First-principles data

Formula	Symmetry	Case	Theory	Bulk modulus [GPa]	lab value
zirconium niobium nitride ZrNb2N	P4/nmm, no. 129	-	r²SCAN	199	-
zirconium niobium carbide Zr5NbC6	C2/m, no. 12	-	r²SCAN	244	-
SrGeO3	P212121, no. 19	-	r²SCAN	59	SrGeO3 (Pm-3m): bulk modulus 194 GPa (powder X-ray diffraction in a diamond anvil cell)
Y5Pd2Te2	Cmcm	-	r²SCAN	57	-
intermetallic Mn3Co4Sn	I4/mmm, no. 139	-	r²SCAN	187	-
intermetallic SrPd4Au8	I4/mmm, no. 139	-	r²SCAN	128	-
barium bismuth iridium oxide Ba2BiIrO6	R-3, no. 148	-	r²SCAN+rVV10	142	-
barium manganese germanide BaMn2Ge2	I4/mmm, no. 139	-	r²SCAN	57	-
Ga8Sb7N	F-43m	-	r²SCAN	56	-
strontium aluminum germanide SrAl2Ge2	P-3m1, no. 164	-	r²SCAN+rVV10	63	-
intermetallic Ca5Rh2Hg	I4/mcm, no. 140	-	r²SCAN	37	-
intermetallic ZrCo4Al	F-43m, no. 216	NM calculation	r²SCAN	211	-